Calculated properties

DFT-PBEsol run on Rb2AgPO4 (P21/m), at 9 GPa finished: lattice parameter a = 5.485 Å, b-axis length = 5.433 Å, cell length c = 7.655 Å, crystallographic density Dx = 5.444 g/cm^3, mean NN distance = 1.906 Å, shortest bond length from P to its first coordination sphere = 1.536 Å
DFT (LDA) run on Ga4AlP2As3 (R3m), +1% biaxial strain in the (0001) plane finished: lattice parameter a = 3.953 Å, cell length c = 47.66 Å, crystallographic density Dx = 4.575 g/cm^3, mean NN distance = 2.393 Å, shortest bond length from Ga to its first coordination sphere = 2.348 Å, longest Ga bond length in the first coordination shell = 2.430 Å
DFT-PBE run on Ga2Fe3Y (P6/mmm) finished: lattice parameter a = 8.899 Å, cell length c = 4.070 Å
DFT-PBEsol run on PbSnGe2 (P-4m2), -1% biaxial strain in the (110) plane finished: lattice parameter a = 4.389 Å, cell length c = 6.148 Å, crystallographic density Dx = 6.607 g/cm^3, mean NN distance = 2.667 Å, shortest bond length from Pb to its first coordination sphere = 2.705 Å, longest Pb bond length in the first coordination shell = 2.705 Å
DFT-PBEsol run on TaPb2ScO6 (Amm2) finished: lattice parameter a = 8.099 Å, b-axis length = 5.765 Å, cell length c = 5.839 Å, crystallographic density Dx = 8.969 g/cm^3, mean NN distance = 2.044 Å
DFT-PBEsol run on InAg3Au (R3m), -1.5% biaxial strain in the (0001) plane finished: lattice parameter a = 2.926 Å, cell length c = 35.61 Å, crystallographic density Dx = 11.99 g/cm^3, mean NN distance = 2.871 Å, shortest bond length from In to its first coordination sphere = 2.926 Å, longest In bond length in the first coordination shell = 2.999 Å
PBE+D3(BJ) run on InGaS2 (R3m) finished: lattice parameter a = 3.723 Å, cell length c = 23.64 Å, crystallographic density Dx = 4.364 g/cm^3, mean NN distance = 2.442 Å
DFT-PBEsol run on NiAs-type titanium monosulfide, -1.6% uniaxial strain along [0001] finished: lattice parameter a = 3.226 Å, cell length c = 6.313 Å, crystallographic density Dx = 4.664 g/cm^3, mean NN distance = 2.442 Å, shortest bond length from S to its first coordination sphere = 2.442 Å, longest S bond length in the first coordination shell = 2.442 Å; vs measured: unstrained TiS (hP4, P63/mmc): a = 3.3 Å; unstrained TiS (hexagonal, P63/mmc): density 4.46 g/cm³ (theoretical density)
DFT-PBE run on In4AlP5 (R3m) finished: lattice parameter a = 4.147 Å, cell length c = 50.85 Å, crystallographic density Dx = 4.216 g/cm^3, mean NN distance = 2.514 Å
DFT-PBEsol run on rocksalt hafnium nitride finished: lattice parameter a = 4.490 Å, crystallographic density Dx = 14.12 g/cm^3, mean NN distance = 2.245 Å, minimum nearest-neighbour distance for Hf = 2.245 Å; vs measured: a = 4.527 Å (powder X-ray diffraction), density 13.84 g/cm³ (fcc, theoretical density)
DFT (LDA) run on PtAgPb (Imma) finished: lattice parameter a = 5.532 Å, b-axis length = 5.628 Å, cell length c = 7.398 Å, crystallographic density Dx = 14.71 g/cm^3, mean NN distance = 2.804 Å, shortest bond length from Pb to its first coordination sphere = 3.004 Å
DFT-PBE run on Pd2LaSi2 (I4/mmm) finished: lattice parameter a = 4.304 Å, cell length c = 9.973 Å, crystallographic density Dx = 7.332 g/cm^3, mean NN distance = 2.622 Å, shortest bond length from Si to its first coordination sphere = 2.411 Å, longest Si bond length in the first coordination shell = 2.508 Å; vs measured: a = 4.284, c = 9.862 Å (ThCr2Si2-type tetragonal, powder X-ray diffraction)